Computed values

When B2 CaHg is calculated with DFT-r2SCAN, the volume is 26.5 Å³ per atom.
When monoclinic Rb₆ClBr₅ (C2/m, no. 12) (+1% (100) biaxial strain) is calculated with MACE-MPA-0 (machine-learned potential), the energy relative to the unstrained cell is 0.718 meV/atom and the mean in-plane stress, positive in tension is 0.312 GPa.
When dhcp copper is calculated with DFT-PBEsol, the lowest optical phonon at the zone centre (negative if imaginary) is 80.62 cm⁻¹.
We ran DFT-PBEsol on orthorhombic Si₂GeO₆ (C222, no. 21) (uniaxially strained by +0.8% along [100]) and found that its energy relative to the unstrained cell is 0.300 meV/atom and its uniaxial stress, positive in tension is 0.947 GPa.
In the lab, SnO2 (phase not stated) shows a band gap of 3.5 eV (approximate value, undoped n-type). When tetragonal tin(IV) oxide (P4₂/nmc, no. 137) is calculated with GW (G0W0 from PBE), the calculated band gap is 1.41 eV.
When cubic NaSr₂OsS₆ (Fm3̄m, no. 225) is calculated with DFT-PBEsol, the volume is 22.1 Å³ per atom.
In experiments on Mo2C (phase not stated), the formation enthalpy is -45.56 kJ/mol (298 K). When cubic molybdenum hemicarbide (Fd3̄m, no. 227) is calculated with DFT-PBEsol, the energy of formation is -0.14 eV per atom.
In the lab, AgInW2O8 (P2/c) shows a band gap of 3.12 eV (nanostructure, UV-vis diffuse reflectance). When monoclinic silver indium tungsten oxide (P2/c, no. 13) (-2.4% (001) biaxial strain) is calculated with PBE0@PBE, the calculated smallest direct gap is 4.524 eV.
As measured, In6Se7 (P21/m) has a = 9.433, b = 4.068 Å (300 K, powder X-ray diffraction, on the paper's own axes). We ran DFT-r2SCAN on monoclinic In₆Se₇ (P2₁/m, no. 11) (uniaxially strained by +2% along [100]) and found that its lattice constant a is 9.716 Å, its lattice constant b is 4.078 Å, its lattice constant c is 17.78 Å, its density is 5.966 g/cm³, its mean distance to the nearest neighbour is 2.728 Å and its shortest distance from Se to its first shell of neighbours is 2.657 Å.
In the lab, unstrained Ca2Si (Pnma) shows a band gap of 0.9 eV (298 K). When orthorhombic dicalcium silicide (Pnma, no. 62) (uniaxially strained by -1% along [010]) is calculated with LDA (VWN), the calculated smallest direct gap is 0.189 eV.
We ran PBEsol+D3 on tetragonal CuSnO₂ (P4mm, no. 99) (pressure: 2 GPa) and found that its density of states within about 0.2 eV of the Fermi level is 0.442 states/eV per atom and its mean Fermi velocity is 3.428 10⁵ m/s.
When IrCo3Si4 (R3) (-2% biaxial strain in the (0001) plane) is calculated with DFT-PBE, the energy relative to the unstrained cell is 11.75 meV/atom and the mean in-plane stress, positive in tension is -8.123 GPa.